First-principles data

compound & symmetry & system & measured & theory & result \\
\hline
hexagonal CuIn & P6/mmm, hexagonal & - & - & isotropic Eliashberg theory in r2SCAN & superconducting temperature by isotropic Eliashberg theory 0.0 K \\
ZnP2 & P43212 & - & ZnP2 (P21/c): band gap = 1.6 eV (a direct gap, at an unstated temperature, from exciton absorption spectra) & DFT-HSE06 & theoretical band gap 0.6 eV \\
tetragonal copper aluminum ditelluride (CuAlTe$_2$) & P$\bar{4}$m2, tetragonal & - & - & DFT-HSE06 & net moment 0.0 μB/atom \\
rhombohedral Ba$_8$RhBi & R$\bar{3}$, rhombohedral & - & - & DFT-r2SCAN & density 4.21 g/cm³; energy above competing phases 97 meV/atom; cohesive energy 2.72 eV/atom; states at Fermi level 0.64 per eV per atom \\
tetragonal HfCuSiP & P4/nmm, tetragonal & compare: unasked & - & BEEF-vdW & formation energy in BEEF-vdW -0.627 eV per atom; spread of the formation energy over BEEF-vdW's ensemble 0.152 eV per atom \\
monoclinic Na$_2$PtS$_2$ & C2/m, monoclinic & - & - & r2SCAN+rVV10 & energy of formation -1.0 eV/atom \\
Cs2GeF6 & Fm-3m & - & - & DFT-HSE06 & theoretical least direct gap 8.75 eV \\
A15 Nb$_3$Os & - & - & volume = 16.79 Å³/atom (diffraction) & DFT-r2SCAN & volume 17 Å³/atom \\
La2ThO4Te & P4/mmm & - & - & DFT-HSE06 & net moment 0.0 μB/atom \\
trigonal Na$_7$InS$_3$ & P$\bar{3}$m1, trigonal & - & - & r2SCAN+rVV10 & least plasma energy over polarisations 0.00 eV; share of sunlight that a flat surface absorbs 73 %; plasmonic quality −ε1/ε2 at 633 nm 0.00; reflectance at 633 nm 34 %; transmittance of daylight through a film 10 nm thick 76 %; contrast of the reflectance between polarisations at 633 nm 14 points \\
orthorhombic Li$_2$B$_2$Se$_5$ & Cmme, orthorhombic & - & - & DFT-r2SCAN & Debye mean of the sound speeds 1.34 km/s; highest sound speed in any direction 3.22 km/s; lowest sound speed in any direction 0.70 km/s; acoustic impedance of a polycrystal 9.0 MRayl; least lattice thermal conductivity at 300 K by Cahill's model 0.34 W/(m K) \\
tetragonal CaCu$_2$Al$_2$ & I4/mmm, tetragonal & wavelength: 555, thickness: 10 & - & PBEsol, from the optical spectrum & plasma energy of the free electrons 6.59 eV \\
trigonal LaCuTeSe & P3m1, trigonal & - & - & DFT-r2SCAN & net moment 0.0 μB/atom \\
cubic Li$_{28}$Te$_{17}$ & I$\bar{4}$3m, cubic & - & - & DFT-HSE06 & theoretical least direct gap 1.63 eV; density 3.64 g/cm³; energy above competing phases 65 meV/atom \\
trigonal WTeO$_6$ & P312, trigonal & - & - & DFT-r2SCAN & static permittivity 27 \\
BaCa2Si & I4/mcm & - & - & DFT-r2SCAN & net moment 0.0 μB/atom \\
MgSn4O2(BO3)2 & P-4 & - & - & DFT-r2SCAN & volume 17 Å³/atom \\
CrP & P-6m2 & - & - & DFT-r2SCAN & net moment 0.0 μB/atom \\
rhombohedral Sc$_3$Al$_2$C$_2$O$_2$N & R$\bar{3}$m, rhombohedral & - & - & DFT-r2SCAN & static permittivity 25 \\
orthorhombic Hf$_3$CTe & Cmcm, orthorhombic & - & - & r2SCAN, from the optical spectrum & plasma energy of the free electrons 2.63 eV \\
trigonal Sn$_4$Sb$_5$Te$_3$ & P$\bar{3}$m1, trigonal & - & - & r2SCAN+rVV10, from the optical spectrum & plasma energy of the free electrons 3.92 eV \\
tetragonal BaAl$_3$Ge & I4mm, tetragonal & - & - & r2SCAN, for the best-conducting or the mean polarisation & energy of the lowest plasmon for the best-conducting or the mean polarisation 12.44 eV \\
tetragonal CaZn$_4$O$_5$ & I$\bar{4}$, tetragonal & - & - & DFT-HSE06 & theoretical least direct gap 3.04 eV; density 4.93 g/cm³; energy above competing phases 52 meV/atom \\
tetragonal HfNF & P4/nmm, tetragonal & - & - & DFT-HSE06 & theoretical band gap 3.7 eV \\